formula	space group	system	method	remark	vacuum work function [eV]	experiment
CoSi2	Fm-3m	(331) surface, outer planes as cut: Co/Si/Si/Co at depths of 0.0/0.3/0.9/1.2 Å	optB88-vdW//rev-vdW-DF2	not checked against measurements	4.8	CoSi2 (Fm-3m): work function = 4.55 eV (polycrystal)
TiSi2	Fddd	(010) surface, outer planes as cut: Si/Si/Ti/Si at depths of 0.0/0.6/1.4/2.1 Å, axes: 4.8 × 8.3 × 8.5 Å	RPBE//rev-vdW-DF2	not checked against measurements	4.3	TiSi2 (Fddd): work function = 3.95 eV
pseudomorphic Ru bilayer on the Rh(111) surface	-	-	r²SCAN+rVV10	the slab's magnetism may be an artefact; the added element's arrangement is assumed	5.0	-
Pb	Fm-3m	(332) surface, unreconstructed, vicinal to (111)	PBEsol	not checked against measurements	3.8	Pb (Fm-3m): work function = 4.14 eV (photoelectric)
VSi2	P6222	(10-10) surface, outer planes as cut: V2/Si/Si2/V at depths of 0.0/0.7/1.3/2.0 Å	RPBE//rev-vdW-DF2	not checked against measurements	3.6	VSi2 (P6222): work function = 3.2 eV (298 K)
CoSi	P213	(210) surface, outer planes as cut: CoSi/Co/Si/CoSi at depths of 0.0/0.2/0.3/0.4 Å	r²SCAN+rVV10//rev-vdW-DF2	not checked against measurements	4.8	CoSi (P213): work function = 4.87 eV (polycrystal)
IrSi	Pnma	(201) surface, outer planes as cut: Ir/Si/Si/Ir at depths of 0.0/0.4/0.7/1.1 Å, axes: 5.6 × 3.3 × 6.3 Å	rev-vdW-DF2	not checked against measurements	5.0	IrSi (Pnma): work function = 5.08 eV (photoemission in UHV)
WAl5	P6322	(10-11) surface, outer planes as cut: Al/Al/Al/Al at depths of 0.0/0.3/0.6/1.0 Å, number 2 by rising energy of 3 such terminations, which differ deeper down	r²SCAN+rVV10//rev-vdW-DF2	not checked against measurements	4.3	-
Mo(110) under 1.5% of biaxial tension	-	-	RPBE	-	4.4	-
PdAl	P213	(201) surface, outer planes as cut: Al/Al/Al/Pd at depths of 0.0/0.4/0.7/0.9 Å	rev-vdW-DF2	not checked against measurements	4.5	-
TaSi2	P6422	(11-21) surface, outer planes as cut: Si/TaSi/Si/TaSi at depths of 0.0/0.1/1.5/1.6 Å	RPBE//rev-vdW-DF2	not checked against measurements	4.2	TaSi2 (P6222): work function = 4.71 eV (298 K)
Al3Ti	I4/mmm	(001) surface, outer planes as cut: Al2/AlTi/Al2/AlTi at depths of 0.0/2.2/4.3/6.5 Å, axes: 3.8 × 3.8 × 8.6 Å	rev-vdW-DF2	not checked against measurements	4.4	-
RuAl	Pm-3m	(2 2 -1) surface, unreconstructed, vicinal to (110), second lowest-energy edge termination in PBEsol at midway chemical potentials, whose least coordinated atom is Ru with 7 neighbours, with 0.5 fewer Al atoms per period than the crystal and its terraces would have	LDA on rescaled PBEsol geometries	not checked against measurements	5.0	-
ScSi	Cmcm	(111) surface, outer planes as cut: Sc/Si/Si/Sc at depths of 0.0/0.1/1.9/2.0 Å, axes: 4.0 × 9.9 × 3.7 Å	RPBE//rev-vdW-DF2	not checked against measurements	3.3	-
RhSi	Pnma	(101) surface, outer planes as cut: Si/Si/Rh2/Rh2 at depths of 0.0/0.5/0.7/2.4 Å, axes: 5.6 × 3.1 × 6.4 Å	RPBE//rev-vdW-DF2	not checked against measurements	4.8	-
ZrSi2	Cmcm	(011) surface, outer planes as cut: Si/Zr/Si2/Zr at depths of 0.0/0.2/0.7/1.2 Å, axes: 3.7 × 14.8 × 3.7 Å	rev-vdW-DF2	not checked against measurements; the surface reconstructs far from this termination	4.0	ZrSi2 (Cmcm): work function = 3.95 eV
ZrAl3	I4/mmm	(001) surface, outer planes as cut: Al/Zr/Al2/Zr at depths of 0.0/0.1/2.2/4.2 Å, axes: 4.0 × 4.0 × 17.3 Å	RPBE//rev-vdW-DF2	not checked against measurements	4.0	ZrAl3 (phase not stated): work function = 3.31 eV (1400 K, approximate)
Cu(111) with 0.25 ML of adsorbed N	-	-	RPBE	the added element's arrangement is assumed	5.7	-
1 ML pseudomorphic Nb/Ta(110)	-	-	r²SCAN+rVV10	the added element's arrangement is assumed	4.7	-
Al3Ta	I4/mmm	(001) surface, outer planes as cut: Al2/AlTa/Al2/AlTa at depths of 0.0/2.1/4.3/6.4 Å, axes: 3.8 × 3.8 × 8.6 Å	optB88-vdW//rev-vdW-DF2	not checked against measurements	4.4	Al3Ta (phase not stated): work function = 3 eV (1500 K, approximate)
NiSi2	-	(335) surface, fluorite structure, unreconstructed, terrace ending in a whole Si-Ni-Si layer, vicinal to (111), third lowest-energy edge termination in PBEsol at midway chemical potentials, whose least coordinated atom is Ni with 4 neighbours, with 1 fewer Si atom per period than the crystal and its terraces would have	r²SCAN+rVV10 on rescaled PBEsol geometries	not checked against measurements	4.6	-
Mo3Si	Pm-3n	(111) surface, outer planes as cut: Mo3/Si/Mo3/Si at depths of 0.0/0.7/1.4/2.1 Å	RPBE//rev-vdW-DF2	not checked against measurements	3.8	-
PtAl2	Fm-3m	(100) surface, outer planes as cut: Al2/Pt/Al2/Pt at depths of 0.0/1.5/3.0/4.4 Å	rev-vdW-DF2	not checked against measurements	4.1	-
Pd2Si	P-62m	(10-11) surface, outer planes as cut: Si/PdSi/Si/Pd at depths of 0.0/0.5/1.0/1.2 Å	RPBE//rev-vdW-DF2	not checked against measurements	4.6	Pd2Si (P-62m): work function = 5.1 eV (approximate mid-value of reported values)